Formula & Space group & experiment & Theory & Volume [Å³/atom] \\
\hline
Ca3Al2N4 & Pnnm & Ca3Al2N4 (C2/c): volume 13.42 Å³/atom (293 K, diffraction) & DFT (r2SCAN) & 13.5 \\